Pd2ZrSn [Fm-3m] | DFT-HSE06 | lattice parameter along the a axis: 6.582 Å [lab value: a = 6.561 Å (cubic MnCu2Al-type full Heusler, 300 K, powder XRD)]
L10 TiAl | LAK | lattice parameter along the a axis: 2.825 Å | lattice parameter c: 4.134 Å [lab value: TiAl (tetragonal P4/mmm): a = 2.826, c = 4.074 Å (phase in multiphase Dy-doped Ti-Al alloy, XRD Rietveld refinement)]
alpha-SnS [Pnma] | DFT (LDA) | lattice parameter along the a axis: 10.973 Å | b-axis lattice constant: 3.952 Å | lattice parameter c: 4.188 Å [lab value: a = 11.188, b = 3.977, c = 4.318 Å (295 K, powder XRD, on the paper's own axes)]
La2O2Te [I4/mmm] | AM05 | lattice parameter along the a axis: 4.089 Å | lattice parameter c: 12.996 Å [lab value: a = 4.123, c = 13.096 Å (X-ray diffraction)]
C14 GdRu2 | optB88-vdW | lattice parameter along the a axis: 5.262 Å | lattice parameter c: 9.010 Å [lab value: a = 5.276, c = 8.904 Å (MgZn2 type (C14))]
MgTe2O5 [Pbcn] | B3LYP | lattice parameter along the a axis: 7.420 Å | b-axis lattice constant: 10.831 Å | lattice parameter c: 6.051 Å [lab value: a = 7.239, b = 10.658, c = 5.988 Å (295 K, diffraction, on the paper's own axes)]
bixbyite In2O3 [Ia-3] | revTPSS | lattice parameter along the a axis: 10.202 Å [lab value: a = 10.118 Å (bulk)]
bcc Na | PBE+D3 | lattice parameter along the a axis: 4.081 Å [lab value: a = 4.225 Å (bcc, at low temperature)]
W [Im-3m] | vdW-DF-cx | lattice parameter along the a axis: 3.156 Å [lab value: a = 3.165 Å (bcc, 298 K)]
AlTi4N3 MAX phase | DFT-r2SCAN | lattice parameter along the a axis: 2.980 Å | lattice parameter c: 23.405 Å [lab value: a = 2.99, c = 23.38 Å (hexagonal, 298 K)]
alpha-MnS | vdW-DF3-opt2 | lattice parameter along the a axis: 5.085 Å [lab value: a = 5.221 Å (rock salt, 299 K)]
Be4B [P4/nmm] | DFT-r2SCAN | lattice parameter along the a axis: 3.348 Å | lattice parameter c: 7.016 Å [lab value: a = 3.365, c = 7.05 Å (tetragonal)]
Zr2SnC MAX phase [P63/mmc] | DFT-HSE06 | lattice parameter along the a axis: 3.350 Å | lattice parameter c: 14.702 Å [lab value: a = 3.358 Å (powder)]
K2CuGa3Se6 [C2/c] | HSEsol | lattice parameter along the a axis: 10.962 Å | b-axis lattice constant: 10.996 Å | lattice parameter c: 20.661 Å | interaxial angle β: 97.66 degrees
rhombohedral Bi [R-3m] | r2SCAN+rVV10 | lattice parameter along the a axis: 4.520 Å | lattice parameter c: 12.042 Å [lab value: a = 4.546, c = 11.862 Å (hexagonal axes, 298 K, asymmetric X-ray film method)]
chalcopyrite LiInTe2 | optB86b-vdW | lattice parameter along the a axis: 6.484 Å | lattice parameter c: 12.700 Å [lab value: a = 6.398, c = 12.46 Å (chalcopyrite)]